{"compound": "AgAlSe2", "space_group": "P-4m2", "system": "+3% biaxial strain in the (001) plane", "method": "DFT-r2SCAN", "average volume per atom [Å3/atom]": 25.1, "observed": "unstrained AgAlSe2 (I-42d): volume = 23.83 Å³/atom (diffraction)"}
{"compound": "CoNiAg6", "space_group": "Cmmm, No. 65", "method": "EAM (force field)", "average volume per atom [Å3/atom]": 16.0}
{"compound": "β-MoB", "system": "uniaxial [010] strain of +1.6%", "method": "PET-MAD-S 1.6 (machine-learned potential)", "average volume per atom [Å3/atom]": 10.4, "observed": "unstrained MoB (I41/amd): volume = 10.23 Å³/atom (diffraction)"}
{"compound": "BaSb", "space_group": "P-62m", "method": "r2SCAN+D4", "average volume per atom [Å3/atom]": 43.2}
{"compound": "Hg2RhAl3", "space_group": "R-3m", "system": "at 10 GPa", "method": "PET-OMat-S (machine-learned potential)", "average volume per atom [Å3/atom]": 16.4}
{"compound": "WTi2S2Se4", "space_group": "P3m1, No. 156", "method": "rev-vdW-DF2", "average volume per atom [Å3/atom]": 21.1}
{"compound": "ordered Hf1.5Ti0.5Ir3", "space_group": "Amm2, No. 38", "method": "DFT-r2SCAN", "average volume per atom [Å3/atom]": 16.5}
{"compound": "MgSnSi2O6", "space_group": "R-3, No. 148", "system": "ordered, space group R3, 25% unlike pairs", "method": "rev-vdW-DF2", "average volume per atom [Å3/atom]": 11.4}
{"compound": "Ba2MnMoO6", "space_group": "Fm-3m", "method": "PET-OMat-S (machine-learned potential)", "average volume per atom [Å3/atom]": 14.2, "observed": "volume = 13.62 Å³/atom (diffraction)"}
{"compound": "TiSnPtSe6", "space_group": "P3m1, No. 156", "system": "uniaxial [1-100] strain of +2%", "method": "rev-vdW-DF2", "average volume per atom [Å3/atom]": 23.2}
{"compound": "ZrCoNiCu", "space_group": "Pmmm", "method": "DFT (LDA)", "average volume per atom [Å3/atom]": 12.5}
{"compound": "C6Cl4O2", "space_group": "P21/c", "system": "+1.5% biaxial strain in the (001) plane", "method": "HSE06+D3", "average volume per atom [Å3/atom]": 18.0, "observed": "unstrained C6Cl4O2 (P21/c): volume = 17.01 Å³/atom (100 K, diffraction)"}
{"compound": "TiHf2TaSi4", "space_group": "Pmmm, No. 47", "system": "uniaxial [100] strain of +1.5%", "method": "DFT-r2SCAN", "average volume per atom [Å3/atom]": 16.3}
{"compound": "CaRhSe3", "space_group": "Cmcm, No. 63", "method": "SevenNet-l3i5 (machine-learned potential)", "average volume per atom [Å3/atom]": 21.7}
{"compound": "Cd2HgO3", "space_group": "Imm2", "method": "DFT-PBEsol", "average volume per atom [Å3/atom]": 16.8}
{"compound": "MnCo3", "space_group": "P6_3/mmc, No. 194", "method": "DFT-r2SCAN", "remark": "doubtful", "average volume per atom [Å3/atom]": 11.6}
{"compound": "Mn4HgO5", "space_group": "I4/m, No. 87", "method": "DFT-PBEsol", "average volume per atom [Å3/atom]": 11.7}
{"compound": "RbKSc2As2O", "space_group": "I4mm, No. 107", "method": "BEEF-vdW", "average volume per atom [Å3/atom]": 24.9}
{"compound": "Cd2HgSe3", "space_group": "I4/mmm, No. 139", "method": "DFT-PBEsol", "average volume per atom [Å3/atom]": 22.6}
{"compound": "Sr2Ta2O7", "space_group": "Cmc2_1, No. 36", "system": "uniaxial [010] strain of -1.5%", "method": "DFT-r2SCAN", "average volume per atom [Å3/atom]": 13.9, "observed": "unstrained Sr2Ta2O7 (Cmc21): volume = 13.84 Å³/atom (diffraction)"}
{"compound": "Sn6S2SeTe3", "space_group": "C2/m", "method": "DFT-r2SCAN", "average volume per atom [Å3/atom]": 28.6}
{"compound": "Au2CuSn", "space_group": "Fm-3m", "method": "PET-MAD-S 1.6 (machine-learned potential)", "average volume per atom [Å3/atom]": 17.6}
{"compound": "AuAg", "space_group": "Pm-3m, No. 221", "method": "DFT-PBEsol", "average volume per atom [Å3/atom]": 16.9}
{"compound": "FePtPd2", "space_group": "P3m1, No. 156", "method": "DFT-PBEsol", "average volume per atom [Å3/atom]": 14.0}
{"compound": "BeCdGeO4", "space_group": "I-4, No. 82", "method": "DFT-PBEsol", "average volume per atom [Å3/atom]": 12.0}
{"compound": "PtAuF4", "space_group": "C2/m, No. 12", "method": "rMS-RPBEl", "average volume per atom [Å3/atom]": 19.1}
{"compound": "RbKCu2H4", "space_group": "F-43m, No. 216", "method": "r2SCAN-L", "average volume per atom [Å3/atom]": 14.1}
{"compound": "wurtzite-stannite Ag2HgSnSe4", "system": "uniaxial [001] strain of +1%", "method": "DFT-PBEsol", "average volume per atom [Å3/atom]": 27.4, "observed": "unstrained Ag2HgSnSe4 (Pmn21): volume = 27.13 Å³/atom (diffraction)"}
{"compound": "SnGe3Se4", "space_group": "I4/mmm", "method": "PET-OMat-S (machine-learned potential)", "average volume per atom [Å3/atom]": 24.0}
{"compound": "PdB2SiO6", "space_group": "R-3", "method": "CHGNet 0.3.0 (machine-learned potential)", "average volume per atom [Å3/atom]": 9.1}
{"compound": "In2Al5Sb6As", "space_group": "R3m, No. 160", "system": "-3% biaxial strain parallel to (0001)", "method": "DFT-HSE06", "average volume per atom [Å3/atom]": 28.7}
{"compound": "Pt5Al", "space_group": "P4/mmm, No. 123", "method": "EAM (force field)", "average volume per atom [Å3/atom]": 15.1}